Calculated properties

## TiBiRu₂O₆ (R3, rhombohedral)
PBE results
mean atomic volume: 12.0 A^3/atom

## In₂NSb (R3m, rhombohedral), +0.75% uniaxial strain along [11-20]
PBE results
remark: doubtful
average band velocity magnitude at E_F: 4.923 10⁵ m/s

## K3Rb3Bi2 (P-6m2)
MACE-MPA-0 (machine-learned potential) results
bulk elastic modulus: 10 GPa

## Ta2W2GeSi7 (Imm2)
r²SCAN results
density of states N(E) averaged over approximately E_F ± 0.4 eV: 0.239 states/eV per atom

## Ti₃Al₃C₅ (P6₃/mmc, hexagonal)
r²SCAN results
theoretical E_gap: 0.00 eV

## KLiTa₂O₆ (R32, rhombohedral)
SCAN results
theoretical E_gap: 2.95 eV

## GaAsS₂Se₂ (Pm, monoclinic), on the lattice of GaVS2Se2
PBE+D3(BJ) results
density of states N(E) averaged over approximately E_F ± 0.2 eV: 0.470 states/eV per atom

## Ag₂Tl₂AsCl (Pmn2₁, orthorhombic), -1% uniaxial strain along [001]
RPBE results
density of states N(E) averaged over approximately E_F ± 0.4 eV: 0.125 states/eV per atom

## FeAlO₃ (R32, rhombohedral), at 6 GPa
r²SCAN results
net spin moment: 0.00 Bohr magnetons per atom
experimental value: FeAlO3 (orthorhombic, Pna21) at ambient pressure: saturation moment per atom 0.08 μB (powder, approximate, spontaneous magnetization per Fe)

## WGeSi₂O₈ (P3m1, trigonal)
r²SCAN results
mean atomic volume: 20.3 A^3/atom

## CdHg4S5 (I-4m2)
r²SCAN results
bulk elastic modulus: 59 GPa

## 2H-tungsten ditelluride
rVV10 results
mean atomic volume: 26.6 A^3/atom

## orthorhombic iron disulfide, +2% biaxial strain in the (001) plane, other dimensions held
PBE results
average nearest-neighbor distance: 2.263 Å
shortest S–neighbor distance in the first coordination shell: 2.263 Å
largest S–ligand distance in the first coordination shell: 2.311 Å

## LiAlBr4, sheet, on the lattice of LiAlCl4
HSE06 results
EA: 3.22 eV

## CoBi2GeO6 (R3), -1.5% biaxial strain in the (0001) plane
PET-OMat-S (machine-learned potential) results
strain energy: 5.179 meV per atom
mean in-plane stress σ_∥ (positive = tensile): -4.402 GPa

## Cs₂SiBrI₅ (I4mm, tetragonal)
vdW-DF results
remark: doubtful
hole effective mass m_h* harmonically averaged over directions: 0.904 m₀

## manganese (Fm3̄m, cubic), at 8 GPa
PBE results
remark: doubtful
mean atomic volume: 10.5 A^3/atom
experimental value: Mn (I-43m) at ambient pressure: volume 12.21 Å³/atom (298 K, diffraction)

## CSi₇ (Cm, monoclinic), +1.5% biaxial strain in the (001) plane, other dimensions held
PET-OMat-S (machine-learned potential) results
strain energy: 5.786 meV per atom
mean in-plane stress σ_∥ (positive = tensile): 3.430 GPa

## PdCo₃GeSi₃ (Pm, monoclinic)
LAK results
density of states N(E) averaged over approximately E_F ± 0.2 eV: 0.262 states/eV per atom

## KEuHfNbO₆ (P4₂/mmc, tetragonal)
PBEsol results
mean atomic volume: 13.2 A^3/atom

## La₂YTi₃O₉ (P3̄m1, trigonal)
vdW-DF-C09 results
density of states N(E) averaged over approximately E_F ± 0.4 eV: 0.407 states/eV per atom

## GeSc₂Te₄, two-dimensional crystal, +0.8% uniaxial strain along a shortest lattice vector
PBEsol results
remark: doubtful
electron band mass: 1.41 m₀

## Hf₃NbO₈ (P2/m, monoclinic)
PBE results
mean atomic volume: 12.7 A^3/atom

## 2H-gold, +1.6% biaxial strain in the (11-20) plane
PBEsol+SOC results
density of states N(E) averaged over approximately E_F ± 0.2 eV: 0.334 states/eV per atom
average band velocity magnitude at E_F: 11.50 10⁵ m/s